Computed values

formula & space group & case & method & remark & calculated band gap [eV] & lab value \\
\hline
Co2Si-type distrontium germanide & - & constrained to the Sr₂Si lattice & DFT (r2SCAN) & - & 0.65 & - \\
orthorhombic ZnMg₃Se₃Te & Pmm2 & constrained to the Cd₃ZnSe₃Te lattice & MN12-SX & - & 2.38 & - \\
tetragonal Bi₂Cd₄O & I4/mmm & - & vdW-DF & - & 0.00 & - \\
cubic SnIn₄Te₄ & Pa3̄ & - & hybrid DFT (HSE06) & - & 1.31 & - \\
cubic Ag₃NO₄ & P4̄3m & - & hybrid DFT (HSE06) & doubtful & 1.07 & - \\
tetragonal lanthanum vanadate & - & under biaxial strain of +0.75% in the (001) plane & hybrid DFT (HSE06) & - & 4.68 & unstrained LaVO4 (monoclinic monazite, P21/c): band gap = 3.4 eV (powder, 300 K, diffuse reflectance) \\
tetragonal TiZrCaBaO₆ & P4mm & - & hybrid DFT (HSE06) & - & 3.08 & - \\
cubic Pb₂HfCaO₆ & F4̄3m & - & hybrid DFT (HSE06) & - & 4.26 & - \\
orthorhombic Mo₃W₂Nb₃ & Immm & (001) biaxial strain, ε∥ = +2%, ε⊥ = 0 & DFT-PBEsol & - & 0.00 & - \\
orthorhombic IrMo & Pnma & uniaxially strained by -3% along [001] & WC & - & 0.00 & unstrained IrMo (Pmma): band gap = 0 eV (a metal, no gap) \\
Sn4SO7 & R3 & +4.5% shear strain between [0001] and [1-100] & r2SCANh & - & 1.46 & - \\
Ti2Ru7 & Fmmm & +1.5% uniaxial strain along [001], other dimensions held & HSE12s & - & 0.00 & - \\